Calculated properties

| formula | symmetry | method | remark | Debye temperature [K] | experiment |
|---|---|---|---|---|---|
| marcasite-type RuSb2 | Pnnm | r2SCANh | - | 386 | Debye temperature 359 K (single crystal, calorimetric, specific heat) |
| chalcopyrite CdSnP2 | - | r2SCANh | - | 295 | Debye temperature 264 K (chalcopyrite) |
| tetragonal TlInTe2 | - | r2SCANh | - | 142 | Debye temperature 148 K (TlSe type) |
| HgCr2Se4 | Fd-3m | r2SCANh | - | 249 | Debye temperature 540 K (spinel, high temperature range) |
| EuIn2As2 | P63/mmc | B3LYP | - | 240 | - |
| B4C | Cm | HSE06+D3 | - | 1560 | B4C (R-3m): Debye temperature 1370 K (calorimetric) |
| roquesite (CuInS2) | - | B3LYP | - | 292 | Debye temperature 273 K (calorimetric, low-temperature heat capacity) |
| hexagonal MgB2 | - | r2SCANh | - | 1071 | Debye temperature 965 K (polycrystal, calorimetric) |
| α-NbO2 | I41/a | HSE06+D3 | - | 603 | Debye temperature 597.1 K (tetragonal, 298 K, from elastic constants, Hill average from single-crystal constants, ultrasonic pulse) |
| EuIr2Si2 | I4/mmm | r2SCANh | perhaps far from converged in the k-mesh | 391 | Debye temperature 270 K (single crystal, calorimetric, low-temperature specific heat) |
| B1 PbS | - | HSEsol | - | 240 | Debye temperature 227 K (cubic, single crystal) |